Computed values

According to r²SCAN+rVV10, KFe4As4 (Cmmm) has a density of 4.56 g/cm³, a cohesive energy of 3.81 eV/atom and a states at Fermi level of 0.266 per eV per atom. At the r²SCAN+U level, Fe3GeO6 (#46) shows a volume of 10.8 Å³/atom. According to PBE, LiMgAuSn (F-43m) has a volume of 18.8 Å³/atom. As measured, it has a volume of 16.89 Å³/atom (diffraction). At the r²SCAN+U level, Cs3CoO3(O2) (#12) shows a magnetic moment of 0.00 μB/atom. According to r2SCAN, titanium monohydride (TiH) (#225) has a volume of 10.0 Å³/atom. At the r²SCAN+U+rVV10 level, RbTiCl3 (C2/m) shows a largest atomic moment of 1.48 μB and a magnetisation of 0.00 T. At the r²SCANh level, wurtzite manganese(II) oxide shows a formation energy of -2.01 eV/atom. As measured, MnO (Fm-3m) has a formation enthalpy of -385 kJ/mol (298 K). According to PBE, Ag2Te2S5 (P2) (no spin) has a volume of 31.0 Å³/atom. According to r²SCAN+D4, Bi2AlTe2Br5 (P-1) (gap: HSE06, wavelength: 589, thickness: 500) has a theoretical Kane energy of the transition across the least direct gap of 0.62 eV. According to r²SCAN+rVV10, cesium nonachlorodibismuthate (Cs3Bi2Cl9) (#164) has a density of 4.08 g/cm³ and a cohesive energy of 3.17 eV/atom. Measurements on Cs3Bi2Cl9 (Pnma) find a density of 3.848 g/cm³ (298 K). According to r2SCAN, Rb4CdV5O15Cl (#75) has a density of 3.51 g/cm³, an energy above competing phases of -9 meV/atom and a cohesive energy of 5.20 eV/atom. At the PBE level, CaY2Se4 (#227) shows a theoretical band gap of 2.17 eV. At the PBE level, BaU2Au6 (#191) shows a formation energy of -0.41 eV/atom. According to r2SCAN, YSeF (P42/mmc) has a volume of 23.8 Å³/atom. Experimentally, YSeF (Pnma) has a volume of 21.28 Å³/atom (diffraction). According to PBE, BeP2N4 (Fd-3m) has a shear modulus of 249 GPa and a Young's modulus of 569 GPa. According to r2SCAN, Mg3Rh (#12) has a volume of 18.2 Å³/atom. As measured, Mg3Rh (P63cm) has a volume of 18.62 Å³/atom (diffraction).